DFT-PBEsol run on PbI2 in #136 finished: volume = 45.0 A^3/atom; vs observed: PbI2 (R-3m): volume = 41.84 Å³/atom (diffraction)
DFT-PBEsol run on ZrSiC2 in #115 finished: ΔEf = 0.07 eV atom⁻¹
DFT-PBEsol run on Lu2SbBi in #166 finished: mass per unit volume = 10.14 g cm⁻³, mean nearest-neighbor separation = 3.020 Å, unit-cell parameter a = 4.286 Å, c lattice constant = 21.01 Å, mean bond length between the Lu site and its 6 nearest neighbours = 3.031 Å
revPBE run on AlB2-type ZrB2 finished: lowest optical-branch frequency at the BZ center (negative for an imaginary mode) = 443.8 cm-1
MS2 run on Ge2Si5C5 in Cm, at 16 GPa (remark: doubtful: the cells may differ in a second way, such as a distortion that only some of them made, so their differences needn't come from the stated change) finished: average DOS within approximately ±0.4 eV of the Fermi level = 0.237 states/eV per atom
DFT-PBEsol run on Hf3Ag in #221 finished: average DOS within approximately ±0.2 eV of the Fermi level = 1.408 states/eV per atom
MACE-MPA-0 (machine-learned potential) run on BiAl3O6 in #6 finished: ΔEf = -2.46 eV atom⁻¹
CHGNet 0.3.0 (machine-learned potential) run on TiSiC2 in #186, pressurized to 12 GPa finished: volume = 10.8 A^3/atom
DFT-PBEsol run on NaSr2O6Br in #225, same cell size and shape as NaSr2O6I finished: electron band mass = 0.46 m₀
GW (G₀W₀@PBE) run on LaScO3 in #156 finished: calculated Eg (direct) = 5.587 eV; vs observed: LaScO3 (Pnma): band gap = 6.0 eV (onset of optical conductivity)
PET-OMat-S (machine-learned potential) run on tetragonal SrTiO3 in I4/mcm, +2% uniaxial strain along [001] finished: volume = 12.3 A^3/atom; vs observed: unstrained SrTiO3 (I4/mcm): volume = 11.84 Å³/atom (diffraction)
RPBE run on Ca2TiSiO6 in #123, ordered, space group P4/mmm, 67% unlike pairs (remark: doubtful: it includes the strain energy of another functional's geometry) finished: ΔE relative to the Fm-3m configuration = 26.87 meV/atom
DFT-PBEsol run on Pd2Ni2SiGe3 in #6 finished: shortest center-to-vertex distance in the Pd coordination polyhedron = 2.446 Å, d_max from Pd to its first coordination shell = 2.949 Å
DFT-PBEsol run on InCu2GaO4 in P-3m1 (remark: doubtful) finished: static k value = 10.1
revPBE run on MgCdHgTe3 in #156 finished: volume = 37.0 A^3/atom
PET-OMat-S+D3(BJ) (machine-learned potential) run on wurtzite CdTe in P63mc, +1.5% uniaxial strain along [1-100] finished: lowest optical-branch frequency at the BZ center (negative for an imaginary mode) = 24.43 cm-1
PBE+D3(BJ) run on NbMo3S8 in #44, (010) in-plane biaxial strain of +2.4% finished: energy difference ΔE with respect to the unstrained lattice = 16.17 meV/atom, half-trace of the in-plane stress tensor (compression negative) = 5.897 GPa
rigid-ion Morse (force field) run on hexagonal Gd2O3 in P-3m1, +0.5% biaxial strain in the (0001) plane finished: energy difference ΔE with respect to the unstrained lattice = 0.456 meV/atom, half-trace of the in-plane stress tensor (compression negative) = 0.964 GPa
DFT-r2SCAN run on chalcopyrite CdSiAs2 (remark: without LO-TO splitting) finished: ω_max(Γ) = 386 cm-1
DFT-PBEsol run on WMnCo2P2 in #31, (100) in-plane biaxial strain of +2% finished: net spin moment = 0.58 μB per atom
PBE+D3(BJ) run on W3MoSe5Te3 in #6, [010]–[001] shear strain: +3.6% finished: mean nearest-neighbor separation = 2.578 Å, shortest center-to-vertex distance in the Te coordination polyhedron = 2.696 Å, d_max from Te to its first coordination shell = 2.713 Å
DFT-PBE run on ScSbSe3 in Immm finished: volume = 25.6 A^3/atom
DFT (LDA) run on CoNi3GeSi3 in #6, (001) in-plane biaxial strain of +2.4%, no out-of-plane cell relaxation finished: calculated Eg = 0.00 eV
DFT-r2SCAN run on Zr3Pt in #194 finished: ΔEf = -0.45 eV atom⁻¹